Computed values

Compound; Symmetry; Case; Theory; Remark; Result; lab value
Co2P2O7; P21/c; (010) surface, 14.5 Å film; PBEsol+DMFT; not the ground state; theoretical band gap 5.5 eV; -
α-uranium trioxide; No. 164; (10-10) facet, 19.5 Å film; r2SCAN+D3(BJ); -; ionization energy 7.7 eV; -
HfPt2; No. 139; -; DFT-r2SCAN; -; formation energy -1.1 eV per atom; -
Mg2SeTe; R-3m; (11-20) surface, 10.0 Å film; DFT-PBEsol; -; electron affinity 4.3 eV; -
Ag4Hg2Ge2Te3SSe4; No. 1; -; vdW-DF-cx; doubtful: it includes the strain energy of another functional's geometry; formation energy -0.1 eV per atom; -
La6CN2; No. 2; (100) facet, 10.7 Å film; DFT (LDA); doubtful: it includes the strain energy of another functional's geometry; surface energy 0.9 J/m²; -
NaMoTl2F6; No. 225; Pb substitutional on Tl (PbTl), 1 in 6; DFT-r2SCAN; -; "lattice constant a 8.617 Å; mean distance from the doped site to its 12 nearest neighbours 3.034 Å; change in volume per atom 0.546 %"; -
Cs3AuGe4; No. 59; (100) facet, 10.7 Å film; DFT-r2SCAN; -; surface energy 0.3 J/m²; -
Ta2Ru3IrAl2; No. 99; neutral Ta-site vacancy (VTa) (8-fold site), 32-atom cell; DFT-HSE06; -; density of states within about 0.4 eV of the Fermi level 0.274 states/eV per atom; -
Hf4TiCN4; No. 87; neutral Hf-site vacancy (VHf), 30-atom cell; DFT-HSE06; -; density of states within about 0.4 eV of the Fermi level 0.197 states/eV per atom; -
VF3 (vanadium(III) fluoride); No. 221; neutral vanadium self-interstitial, 32-atom cell, F-rich; DFT-r2SCAN; doubtful; formation energy 14.2 eV; -
NaYTl2Cl6; No. 148; (11-20) facet, 11.3 Å film; rVV10; doubtful: it includes the strain energy of another functional's geometry; surface energy 0.4 J/m²; -
rhombohedral antimony; -; -; AM05; doubtful: the k-mesh, or the interpolation on it, may be too coarse; density of states within about 0.4 eV of the Fermi level 0.160 states/eV per atom; -
ZrTa2NbN4; P-6m2; (11-20) surface, 6.0 Å film; HISS; doubtful: it includes the strain energy of another functional's geometry; surface energy 2.8 J/m²; -
PdCu4; C2/m; (010) surface, 3.7 Å film; r2SCAN+rVV10; -; surface energy 2.0 J/m²; -
MoNiB2; No. 11; (010) facet, 4.5 Å film; DFT (LDA); doubtful: it includes the strain energy of another functional's geometry; surface energy 3.8 J/m²; -
PtAg3; Pm-3m; Au substituting for Ag, 1 in 24; OFR2; doubtful: it includes the strain energy of another functional's geometry; substitution energy -0.1 eV; -
CsFeMo2O8; No. 147; neutral Mo-site vacancy (VMo), 36-atom cell; r2SCAN+rVV10; not the ground state; "theoretical widest gap near the Fermi level 1.153 eV; theoretical gap between filled and empty levels 1.153 eV"; -
RbAuCl4 (rubidium tetrachloroaurate); No. 15; neutral Cl-site vacancy (VCl) (2-fold site), 36-atom cell; DFT-r2SCAN; -; "theoretical widest gap near the Fermi level 1.044 eV; theoretical gap between filled and empty levels 1.044 eV"; undoped RbAuCl4 (layered ABX4 type, monoclinic, C2/c): optical gap 2.37 eV (powder absorption spectroscopy)
Nb3Rh; No. 223; Ti substitutional on Nb (TiNb), 1 in 24; DFT-r2SCAN; -; substitution energy -0.3 eV; -
Cu2AgInP2O8; C2/m; -; MACE-MPA-0 (machine-learned potential); doubtful: the cell and its end members may not have kept one structure; energy of mixing from Ag3InP2O8 and Cu3InP2O8 in the C2/m structure -2.663 meV/atom; -
La3Y2Bi4Sb; No. 44; -; MACE-MPA-0 (machine-learned potential); -; "transverse speed of sound in a polycrystal 1.939 km/s; elastic Debye temperature 196.7 K"; -
RbLiRhF6; No. 149; (11-20) facet, 10.5 Å film; DFT-r2SCAN; -; ionization energy 7.0 eV; -
ordered Cd0.5Hg0.5O; No. 59; -; mBEEF; -; density of states within about 0.4 eV of the Fermi level 0.287 states/eV per atom; -
Cu2GaAlO4; Pmma; neutral Cu-on-Ga antisite, 32-atom cell; DFT-r2SCAN; -; "mean outward shift of the defect site's first shell of neighbours 0.028 Å; largest shift of a host atom 0.035 Å"; -
delafossite silver aluminate; No. 166; vanadium substitutional on Ag, 1 in 7; vdW-DF-cx; doubtful: the moment doesn't fit the electron count, so bands are partly filled on this k-mesh; "net spin moment of the cell 3.855 μB; largest spin moment on one atom 2.806 μB"; -
MoIrCo3Ni3; No. 115; Pt substitutional on Ni (PtNi) (next to 4 Co, 4 Ir and 4 Ni), 1 in 12; DFT-PBEsol; -; "lattice constant a 3.585 Å; lattice constant c 7.152 Å; mean distance from the doped site to its 12 nearest neighbours 2.583 Å; change in volume per atom 1.484 %"; -
InGa2AlP2N2; No. 3; -; WC; -; density of states within about 0.4 eV of the Fermi level 0.087 states/eV per atom; -
Rh5Ge7; No. 107; Si substitutional on Ge (SiGe) (site 1 of 3), 1 in 21; DFT-PBEsol; -; density of states within about 0.4 eV of the Fermi level 0.412 states/eV per atom; -
AuAl8; I4/mmm; (110) surface, 12.0 Å film; DFT-r2SCAN; -; work function 4.6 eV; -
Hf2TaSnS8; P3m1; -; r2SCAN+SOC; -; density of states within about 0.4 eV of the Fermi level 0.196 states/eV per atom; -
VMoO5 (vanadyl molybdate); No. 8; Se substitutional on O (Se_{O}) (next to 1 Mo), 1 in 20; DFT-r2SCAN; -; density of states within about 0.4 eV of the Fermi level 0.312 states/eV per atom; -